Calculated properties

* La1 Li6 Sc1 [#123]: GGA-PBEsol N(E) within ~0.2 eV of E$_{F}$ 1.171 states/eV per atom
* Nb1 O5 V1 [#129], -0.75% uniaxial deformation along [100]: r2SCAN+D3(BJ) (remark: doubtful) CBM effective mass 1.58 m₀
* cesium hexafluoroosmate(V) [#166], +1% uniaxial deformation along [1-100]: GGA-PBEsol (remark: doubtful: two programs disagree under PBEsol) harmonic average of the effective mass of holes over crystal directions 9.053 m₀
* Ag2 C2 N2 Se1 Te1 [#156]: GGA-PBEsol CBM effective mass 0.44 m₀
* barium orthostannate [#70]: DFT-LDA CBM effective mass 0.38 m₀
* copper aluminate [#111]: PBEsol+SOC N(E) within ~0.2 eV of E$_{F}$ 0.511 states/eV per atom, maximum local spin moment 0.583 Bohr magnetons, max. abs. orbital moment on a single atom 0.093 Bohr magnetons
* C1 Co1 Fe1 [#10], parallel (FM) spin order: r²SCAN N(E) within ~0.4 eV of E$_{F}$ 0.726 states/eV per atom, spin polarization P close to the Fermi level -52.88 %, maximum local spin moment 2.226 Bohr magnetons
* Al1 La1 Se2 [#8]: PET-OMat-S (machine-learned potential) E$_{f}$ -1.38 eV per atom
* Ag5 Ti2 [#139]: GGA-PBEsol spectral reflectance at 589 nm 72.32 %, n(589 nm) 2.140, optical extinction coefficient at a wavelength of 589 nm 4.590, n(193 nm) 0.941, optical extinction coefficient at a wavelength of 193 nm 1.737
* Al2 As4 Ra2 Sr1 [#12], with the lattice vectors of Ba$_{2}$SrAl$_{2}$As$_{4}$: sX-LDA computed band gap 0.32 eV
* BeCd2SSe2 [Imm2], on the lattice of BeZn2SSe2: HSE computed min. direct gap 2.618 eV
* Os1 V2 [#164]: PBEsol+DMFT largest local d moment surviving at long times in the paramagnet 0.120 Bohr magnetons, largest equal-time local magnetic moment of any d shell 1.825 Bohr magnetons, quasiparticle mass enhancement 1.196
* Hf1 Nb1 S8 Zr2 [#139]: MACE-MPA-0 (machine-learned potential) lowest Γ-point phonon frequency excluding acoustic modes (imaginary reported as negative) -87.16 cm^-1
* Al3 As2 In1 P2 [#160]: r²SCAN average volume per atom 22.9 Å³ per atom
* B3 V1 [#166], uniaxial ε_[1-100] = +1.6%, ε$_{⊥}$ = 0: GGA-PBEsol N(E) within ~0.2 eV of E$_{F}$ 0.171 states/eV per atom, E(ε) − E(0) 3.366 meV per atom, σ (uniaxial, tension positive) 8.880 GPa
* Al8 Sn1 [#139]: r²SCAN bulk modulus B$_{0}$ 81 GPa
* B3 In1 N4 [#160]: HSE computed band gap 1.10 eV
* Ga1 Ru2 V1 [#221]: PET-MAD-S 1.6 (machine-learned potential) average volume per atom 13.4 Å³ per atom
* iridium tetrafluoride [#43], (100)-plane biaxial strain: -0.5%: MACE-MPA-0 (machine-learned potential) (remark: doubtful: it relaxed to a cell whose proportions differ from the given one's by over 8%) E(ε) − E(0) 0.073 meV per atom, mean in-plane stress σ$_{∥}$ (positive = tensile) -0.163 GPa
* C$_{5}$H$_{4}$O$_{3}$ [#14], under 6 GPa: HSE06+D3 average volume per atom 7.9 Å³ per atom; vs experiment: C5H4O3 (P21/c) at ambient pressure: volume 10.32 Å³/atom (293 K, diffraction)
* Bi1 Cs1 K1 Mg2 Sb1 [#39]: HSE theoretical density 4.232 g/cc, ⟨d$_{NN}$⟩ 3.209 Å, lattice parameter a 9.830 Å, b 9.829 Å, unit-cell parameter c 17.91 Å, Cs-site bond distance averaged over the first neighbor shell 4.054 Å
* Al1 H6 Li1 Tl2 [#225]: SevenNet-l3i5 (machine-learned potential) bulk modulus B$_{0}$ 24 GPa
* Al5 As3 In1 P3 [#156], under 1.5 GPa: CHGNet 0.3.0 (machine-learned potential) average volume per atom 22.4 Å³ per atom
* C14H10Sb4 [P-1]: r2SCAN+D3(BJ) E$_{f}$ 0.16 eV per atom